DFT results

Compound; Symmetry; Case; Functional; Result; observed
Al3Y3AgCuHg; P-6; -; r2SCAN-L; density of states within about 0.2 eV of the Fermi energy 0.462 states/eV per atom; -
CoGeO3; R32; antiferromagnetic order between adjacent (10-10) planes; r2SCAN meta-GGA; volume per atom 9.7 Å³ per atom; CoGeO3 (C2/c): volume 11.11 Å³/atom (diffraction)